First-principles data

cubic Fe1 Ga1 Ir1 Ni1 [F-43m] by GGA-PBEsol -> D(E) averaged from about 0.2 eV below to about 0.2 eV above EF 1.052 states/eV per atom, average Fermi velocity 2.264 10⁵ m/s, spin polarization near the Fermi level -64.60 %, highest spin magnetic moment among all atomic sites 2.910 μB
monoclinic S5 Se1 V2 Zr1 [Cm] by PBEsol+SOC -> D(E) averaged from about 0.2 eV below to about 0.2 eV above EF 0.504 states/eV per atom, highest spin magnetic moment among all atomic sites 1.025 μB, magnitude of the largest atomic orbital magnetic moment 0.022 μB
orthorhombic Rh1 V1 [Cmmm], -1% (001) biaxial strain by r²SCAN -> D(E) averaged from about 0.2 eV below to about 0.2 eV above EF 0.559 states/eV per atom, average Fermi velocity 3.139 10⁵ m/s, elastic strain energy 4.284 meV per atom, avg. in-plane stress (+ = tension) -5.054 GPa
tetragonal Ge1 Mg1 Mn1 [P4/nmm] by r²SCAN -> D(E) averaged from about 0.2 eV below to about 0.2 eV above EF 0.466 states/eV per atom, spin polarization near the Fermi level -16.33 %, highest spin magnetic moment among all atomic sites 3.503 μB [observed: ordered moment 3.3 μB (powder, for Mn, 2 K, neutron diffraction)]
MnIr2Ge [Fm-3m] by GGA-PBEsol -> theoretical density 15.35 g/cc, avg. NN distance rNN 2.620 angstrom, unit-cell parameter a 6.052 angstrom, average nearest-neighbor distance at the 8-coordinate Mn site 2.620 angstrom
Mn4HgS4Te [Cm] by MACE-MPA-0 (machine-learned potential) -> atomic volume 25.0 Å³ per atom
orthorhombic Pu [Fddd], +1.2% (010) biaxial strain by GGA-PBEsol -> D(E) averaged from about 0.2 eV below to about 0.2 eV above EF 2.020 states/eV per atom, average Fermi velocity 2.503 10⁵ m/s, elastic strain energy 6.227 meV per atom, avg. in-plane stress (+ = tension) 4.942 GPa
TiNi2Ga [P4/mmm] by HSE -> bulk modulus B0 163 GPa
tetragonal Hf3 Ir2 Nb3 Ru4 [P4/mmm] by HSE -> calculated energy band gap 0.00 eV
tetragonal Cu3 Mo1 Ti4 [P4/mmm] by MACE-MPA-0 (machine-learned potential) (remark: without LO-TO splitting) -> highest-frequency Γ mode without LO–TO splitting 234 1/cm
monoclinic S3 Se5 W4 [Cm] by r2SCAN+D3(BJ) -> unit-cell parameter a 26.32 angstrom, b-axis length 3.250 angstrom, unit cell dimension c 5.619 angstrom, theoretical density 8.656 g/cc, avg. NN distance rNN 2.455 angstrom, β angle of the conventional unit cell 101.7 °
tetragonal Bi1 Cs1 Na2 Se4 [I-42m] by GGA-PBEsol (remark: doubtful) -> reciprocal of the direction-averaged inverse hole effective mass 2.023 m₀
orthorhombic In3 S4 [Cmmm], uniaxial strain ε = -1% along [010] by HSE -> D(E) averaged from about 0.2 eV below to about 0.2 eV above EF 0.116 states/eV per atom
K2ThF6 [P-62m] by HSE06+BSE (remark: doubtful) -> binding energy of the first direct exciton 2.911 eV, spectral position of the lowest-energy bright exciton 6.275 eV, n_BSE(589 nm) 1.556 [observed: K2ThF6 (phase not stated): refractive index 1.463 (at 589 nm, least principal value)]
C4H12Cl2CoN20 [P4nc], at 4 GPa by DD-RSH-CAM -> calculated energy band gap 6.37 eV
orthorhombic Ga2 Mg1 Pt4 Ti1 [Amm2] by r²SCAN -> ΔHf -0.82 eV per atom
orthorhombic Mg1 Pb1 S4 Sn2 [Cmmm] by r²SCAN -> theoretical density 5.326 g/cc, avg. NN distance rNN 2.783 angstrom, unit-cell parameter a 8.141 angstrom, b-axis length 11.42 angstrom, unit cell dimension c 4.006 angstrom, average nearest-neighbor distance at the 6-coordinate S site 2.859 angstrom
SrO6Br2 [C2/c] by GGA-PBEsol (remark: without LO-TO splitting) -> highest-frequency Γ mode without LO–TO splitting 802 1/cm
trigonal Al3 Ge2 O14 Sr3 Ta1 [P321] by GGA-PBEsol (remark: without LO-TO splitting) -> highest-frequency Γ mode without LO–TO splitting 847 1/cm
orthorhombic Cd1 Cu2 Si1 Te4 [Aem2] by PET-OMat-S+D3(BJ) (machine-learned potential) -> isotropic shear modulus μ (Hill approximation) 20.13 GPa, E_Hill 53.71 GPa, frequency of the highest optical mode at Γ in the computed cell 339.2 1/cm, energy difference ΔE with respect to the I-42m ordered configuration 22.21 meV per atom, VRH Poisson's ratio 0.334, polycrystalline P-wave velocity 3.702 km/s
rhombohedral Hg2 S3 Te1 Zn2 [R3m] by SOGGA -> calculated energy band gap 0.00 eV
tetragonal Co2 Fe9 Pd1 [P4/mmm] by SCAN+rVV10 -> D(E) averaged from about 0.4 eV below to about 0.4 eV above EF 0.508 states/eV per atom, spin polarization near the Fermi level -45.64 %, highest spin magnetic moment among all atomic sites 2.897 μB
monoclinic O8 Si3 Ti1 [P2/m], +1% (001) biaxial strain by optB86b-vdW (remark: doubtful) -> effective mass of electrons 1.14 m₀
Y4PdGa3 [Imm2] by GGA-PBEsol -> D(E) averaged from about 0.2 eV below to about 0.2 eV above EF 0.811 states/eV per atom
orthorhombic Br1 Hg1 I1 [Cmc21], under 1 GPa by rev-vdW-DF2 -> atomic volume 33.3 Å³ per atom
hexagonal Ag1 Co7 [P-6m2] by PBEsol+DMFT -> max. long-lived d moment (PM state) 0.928 μB, highest instantaneous on-site magnetic moment of the d electrons 1.645 μB, quasiparticle mass renormalization 2.612
cubic Au1 Ru1 Sc2 [Fm-3m] by vdW-DF-C09 -> bulk modulus B0 152 GPa
SrBi2S4 [R-3m] by r2SCAN+D3(BJ) -> effective mass of electrons 0.31 m₀
MnPt5Sb [P4/mmm] by r²SCAN -> bulk modulus B0 196 GPa
Au5AgP [P4/mmm] by LDA -> R at 589 nm 65.42 %, real refractive index (589 nm) 1.843, extinction coefficient at 589 nm 3.639, real refractive index (193 nm) 1.454, extinction coefficient at 193 nm 1.659
tetragonal Fe1 Ga3 [P42/mnm], uniaxial strain ε = +0.75% along [100] by HSE -> calculated energy band gap 0.95 eV
monoclinic Re1 S6 V2 [Cm], uniaxial strain ε = +0.75% along [010] by LDA -> D(E) averaged from about 0.2 eV below to about 0.2 eV above EF 0.427 states/eV per atom